First-principles data

According to G0W0@r2SCAN, Sr3As10P4 (space group P21/c, #14) (start: r²SCAN) has a minimum over k of Ec(k) − Ev(k) in r2SCAN-based G0W0 of 2.07 eV and a difference between the direct and fundamental band gaps (G0W0 from r2SCAN) of 0.03 eV.
At the G0W0@r2SCAN level, GaBa2SbO6 (space group Fm-3m, #225) shows a minimum over k of Ec(k) − Ev(k) in r2SCAN-based G0W0 of 2.56 eV and a difference between the direct and fundamental band gaps (G0W0 from r2SCAN) of 0.00 eV.
At the G0W0@r2SCAN level, VZnNaO4 (space group Pc, #7) shows a minimum over k of Ec(k) − Ev(k) in r2SCAN-based G0W0 of 5.92 eV and a difference between the direct and fundamental band gaps (G0W0 from r2SCAN) of 0.00 eV.
At the G0W0@r2SCAN level, SbPO4 (space group P21/m, #11) (start: r²SCAN) shows a minimum over k of Ec(k) − Ev(k) in r2SCAN-based G0W0 of 7.08 eV and a difference between the direct and fundamental band gaps (G0W0 from r2SCAN) of 0.42 eV.
According to G0W0@r2SCAN, MoO3 (space group Cc) (start: r²SCAN) has a minimum over k of Ec(k) − Ev(k) in r2SCAN-based G0W0 of 3.91 eV and a difference between the direct and fundamental band gaps (G0W0 from r2SCAN) of 0.08 eV. In the lab, MoO3 (orthorhombic alpha-MoO3, Pnma) shows a smallest direct gap of 3.2 eV (nanostructure, diffuse reflectance spectroscopy).
According to G0W0@r2SCAN, CdSbS2Br (space group C2/m, #12) (start: r²SCAN) has a minimum over k of Ec(k) − Ev(k) in r2SCAN-based G0W0 of 2.56 eV and a difference between the direct and fundamental band gaps (G0W0 from r2SCAN) of 0.02 eV.
According to G0W0@r2SCAN, CaNaSbTe3 (space group Imm2, #44) has a minimum over k of Ec(k) − Ev(k) in r2SCAN-based G0W0 of 0.47 eV and a difference between the direct and fundamental band gaps (G0W0 from r2SCAN) of 0.06 eV.
According to G0W0@r2SCAN, Zr2ScO5Br (space group P21/m, #11) has a minimum over k of Ec(k) − Ev(k) in r2SCAN-based G0W0 of 4.97 eV and a difference between the direct and fundamental band gaps (G0W0 from r2SCAN) of 0.05 eV.
According to G0W0@r2SCAN, Ta2Ba2O7 (space group Cmcm, #63) has a minimum over k of Ec(k) − Ev(k) in r2SCAN-based G0W0 of 4.93 eV and a difference between the direct and fundamental band gaps (G0W0 from r2SCAN) of 0.00 eV.
At the G0W0@r2SCAN level, Y6NiI10 (space group P-1) (start: r²SCAN) shows a minimum over k of Ec(k) − Ev(k) in r2SCAN-based G0W0 of 1.34 eV and a difference between the direct and fundamental band gaps (G0W0 from r2SCAN) of 0.14 eV.
According to G0W0@r2SCAN, orthorhombic Ta2CaO6 has a minimum over k of Ec(k) − Ev(k) in r2SCAN-based G0W0 of 5.55 eV and a difference between the direct and fundamental band gaps (G0W0 from r2SCAN) of 0.00 eV.
At the G0W0@r2SCAN level, RbNbP2O8 (space group R-3, #148) shows a minimum over k of Ec(k) − Ev(k) in r2SCAN-based G0W0 of 5.86 eV and a difference between the direct and fundamental band gaps (G0W0 from r2SCAN) of 0.15 eV.